DFT results

- HfGeO4 (C2/c), N substituting for O, 1 in 16: MACE-MPA-0 (machine-learned potential) substitution energy 4.81 eV
- chalcopyrite CdGeP2 (I-42d), Pd substituting for Ge, 10% Pd: HSE calculated largest Eg near the Fermi energy 0.818 eV, calculated ε(lowest unoccupied) − ε(highest occupied) 0.089 eV [measured: undoped CdGeP2 (I-42d): band gap = 1.8 eV]
- SnAu2Sr3 (P4/mmm, #123): GGA-PBEsol density of electronic states g(E) within roughly 0.2 eV on either side of the Fermi level 0.529 states/eV per atom
- Hf2FeIn (P4/mmm): PBEsol+DMFT maximum dynamically screened moment of a d shell in the paramagnetic state 0.349 Bohr magnetons, largest instantaneous d-shell magnetic moment 1.702 Bohr magnetons
- AgPd3Ba2Sb4 (P-4m2, #115): r²SCAN lattice parameter a 4.800 Å, c-axis length 10.89 Å
- In2Sc2S(11-20) slab (R-3m, #166), film thickness 3.5 Å: r²SCAN+SOC surface energy σ 0.89 J/m²
- Ru2TaMg(110) slab (Fm-3m, #225), film thickness 6.6 Å: HLE17 E_vac − EF 4.81 eV
- Zn2PtTa(110) slab (P4mm, #99), film thickness 4.0 Å: GGA-PBEsol E_vac − EF 4.49 eV